With DFT (PBE), we obtain for TiTaRuCo (F-43m) (at 2 gigapascals) a volume of 15 Å³ per atom.
With PET-OMAD-S (machine-learned potential), we obtain for C15 yttrium dialuminide a volume of 20 Å³ per atom.
Calculations on Na2AgBiSb2 (P-4m2) with DFT (PBEsol) yield a volume of 28 Å³ per atom.
With PET-MAD-S 1.6 (machine-learned potential), we obtain for NiAgIn3 (P3m1) (+1% biaxial strain in the (10-10) plane) a volume of 20 Å³ per atom.
Calculations on alpha-germanium monotelluride with DFT (PBE) yield a volume of 28 Å³ per atom. Experiment gives GeTe (Fm-3m) a volume of 27.16 Å³/atom (diffraction).
With WC, we obtain for K2BaGeO4 (I-4) a volume of 20 Å³ per atom.
Calculations on PdNi6Al (P4/mmm) (-1.6% (001) biaxial strain) with EAM (force field) yield a volume of 12 Å³ per atom.
With MACE-MPA-0 (machine-learned potential), we obtain for ordered Hg0.5Zn0.5O (Cmmm) (+1.2% [100] uniaxial strain) a volume of 16 Å³ per atom.
With DFT (PBEsol), we obtain for ordered Sn0.5Ge0.125Si0.375 (Pmm2) a volume of 27 Å³ per atom.
With DFT (PBE), we obtain for MnP-type vanadium arsenide (Pnma) a volume of 15 Å³ per atom.
Calculations on HfWO5 (Cm) (-0.5% (100) biaxial strain) with DFT (PBEsol) yield a volume of 14 Å³ per atom.
Calculations on rubidium hexafluorostannate (Fm-3m) with r2SCAN meta-GGA yield a volume of 18 Å³ per atom.